First-principles data

Compound, Symmetry, Theory, Remark, ΔE_f [eV per atom], experiment
ZnCoBa₂O₂Se₂, "P3m1, #156", r²SCAN, not the ground state, -1.85, -
BAlPSb, "R3m, #160", r²SCAN, -, -0.17, -
Hg4SeTe3, P-4m2, LDA, -, -0.15, -
V₃WC₄, "Amm2, #38", HSE06, -, 0.15, -
IrTiSi₂, "Pmn2₁, #31", PBEsol, -, -0.66, -
Fe₄Ca₂B₄ON, "Cmmm, #65", r²SCAN, -, -0.66, -
Ga₂Sc₂Y₃N₇, "R3̄m, #166", r²SCAN, -, -1.42, -
Zr3TiSi4, Pm, r2SCAN-L, -, -0.82, -
Al₂TaTi, "Pmmm, #47", r²SCAN, doubtful: it includes the strain energy of another functional's geometry, -0.38, -
CoK₂O₂F, "P3̄m1, #164", PBEsol, -, -1.62, -
ThCdRb₂Se₄, "P2/m, #10", r²SCAN, -, -1.52, -
CsRbK2ZnSb2, R3m, r²SCAN, -, -0.56, -
WSe₂, "P6₃mc, #186", LDA, -, -0.59, "WSe2 (P63/mmc): formation enthalpy = -185.3 kJ/mol, or -0.6402 eV/atom (298 K)"
Ti₃S₂Te₄, "P3m1, #156", rVV10, -, -0.92, -
TlGeSbBr₆, "P312, #149", vdW-DF2, doubtful: it relaxed to a cell whose proportions differ from the given one's by over 8%, -1.10, -
Al₃Ta₅ZrC₃, "Cm, #8", PET-MAD-S 1.6 (machine-learned potential), -, -0.61, -
AlAsO₄, "P3₁21, #152", SevenNet-0 (machine-learned potential), -, -2.01, formation enthalpy = -1431.1 kJ/mol (298.15 K)
KRbSe, "P4₂/mmc, #131", PBEsol, -, -1.06, -
CdZn5Te6, R3m, LDA, doubtful: it includes the strain energy of another functional's geometry, -0.24, -
InPtY₂, "P4/mmm, #123", PET-OMAD-S (machine-learned potential), -, -0.87, -
PdFe₃O, "Pm3̄m, #221", SCAN, -, -0.39, -
GaCuC₄N₄, "P4̄3m, #215", SevenNet-0 (machine-learned potential), -, 0.29, -
TiZrHfN₃, "P6̄m2, #187", r²SCAN, -, -1.82, -
PbSrO₂, "Pmc2₁, #26", SCAN+rVV10, -, -2.14, -
ZnK₂MgF₆, "Fm3̄m, #225", GAM, -, -2.95, -
WMoAgLaO₈, "I4̄, #82", r²SCAN, -, -2.41, -
Sn₂NbBa₃O₉, "P3̄m1, #164", PBEsol, -, -2.49, -
V2CO, I41/amd, r²SCAN, -, -1.25, -
Zn2Cd2STe3, C2, r2SCAN+D4+SOC, -, -0.61, -
MoWSe₄, "R3m, #160", LDA, -, -0.66, -
In6NP2As3, P3m1, r²SCAN, -, -0.21, -
InAg₂Ca, "Fm3̄m, #225", TPSS, -, -0.28, -